Simulation summary

## CaMn2F10 [C2]
PBE+U results
net moment: 0.46 μB/atom

## IrCuAl$_6$ [No. 187]
PET-OMat-S (machine-learned potential) results
energy of formation: -0.30 eV/atom

## CaOsO$_2$Te [No. 123]
SevenNet-0 (machine-learned potential) results
elastic constant C11: 224.4 GPa
elastic constant C12: 232.0 GPa
elastic constant C13: 56.82 GPa
elastic constant C33: 117.1 GPa
elastic constant C44: -4.81 GPa

## MgGeO$_3$ ilmenite, at 3 GPa
PBE results
computed smallest direct gap: 4.212 eV
measured: MgGeO3 (Pbca) at ambient pressure: optical gap 5.68 eV (polycrystal, 295 K, diffuse reflectance)

## MgZnO$_2$ [No. 156]
rSCAN results
volume: 11.8 Å³/atom

## WMoTe$_4$ [No. 164], biaxial ε$_∥$ = -0.8%, (0001) plane
GLLB-SC results
hole mass (harmonic mean over directions): 0.564 m_e

## TiAgAl$_2$ [No. 225]
SCAN results
net moment: 0.42 μB/atom

## beta-Si$_3$N$_4$
PBE0@PBE results
computed smallest direct gap: 6.705 eV
measured: Si3N4 (c (cubic), Fd-3m): band gap 4.8 eV

## PdNi [No. 187], biaxial ε$_∥$ = -0.75%, (10-10) plane
CHGNet 0.3.0 (machine-learned potential) results
volume: 13.3 Å³/atom

## MgGeP2 [Pna21]
MS2 results
hole mass (harmonic mean over directions): 0.398 m_e

## MgPbSSe [R3m]
rSCAN results
mean electron mass: 0.30 m_e

## K$_3$Cr$_2$Co$_2$O$_8$ [No. 59]
PBE+U results
energy of formation: -1.82 eV/atom

## CdI2-type PdTe$_2$, at 1.5 GPa
PBEsol+SOC results
density of states within about 0.2 eV of the Fermi level: 0.503 states/eV per atom
mean Fermi velocity: 6.158 10⁵ m/s

## Ag$_2$MgHgAs$_2$S$_6$ [No. 1]
r²SCAN results
computed band gap: 1.78 eV

## Zr$_3$TiN$_4$ [No. 221]
SCAN results
density of states within about 0.2 eV of the Fermi level: 0.386 states/eV per atom

## MnZn3 [Pm-3m]
r²SCAN results
remark: not the ground state
density of states within about 0.2 eV of the Fermi level: 0.477 states/eV per atom
mean Fermi velocity: 6.816 10⁵ m/s
spin polarisation near the Fermi level: -44.34 %
largest spin moment on one atom: 3.596 μB
measured: MnZn3 (α): ordered moment 2.5 μB (for Mn, neutron diffraction)

## SiGe$_7$ [No. 215]
HSE06 results
computed smallest direct gap: 0.962 eV

## Pt$_2$GeSi [No. 26], -0.75% uniaxial deformation along [010]
PBEsol results
volume: 15.7 Å³/atom

## TiHfO$_4$ [No. 65], biaxial ε$_∥$ = -0.8%, (001) plane
GLLB-SC results
computed band gap: 4.32 eV
measured: TiHfO4 (orthorhombic, Pbcn): optical gap 3.42 eV (film, as deposited, indirect allowed transition, XPS Hf:Ti 0.48:0.52, optical absorption)

## K$_2$Na$_2$OI$_2$ [No. 139], biaxial ε$_∥$ = +3.6%, (001) plane
PET-OMAD-S+D3(BJ) (machine-learned potential) results
volume: 29.7 Å³/atom

## ScVSi$_2$ [No. 51], at 7.5 GPa
PBE results
density of states within about 0.2 eV of the Fermi level: 0.883 states/eV per atom

## CaBrCl [No. 10], biaxial ε$_∥$ = -1.2%, (001) plane
PBE+D3(BJ) results
remark: doubtful
hole mass (harmonic mean over directions): 1.394 m_e

## Ni$_3$Sb [No. 221]
LDA results
density of states within about 0.2 eV of the Fermi level: 0.872 states/eV per atom
mean Fermi velocity: 2.639 10⁵ m/s

## TiReFeNi [P4mm]
PBEsol results
density of states within about 0.2 eV of the Fermi level: 1.178 states/eV per atom
mean Fermi velocity: 2.018 10⁵ m/s
spin polarisation near the Fermi level: -2.94 %
largest spin moment on one atom: 1.478 μB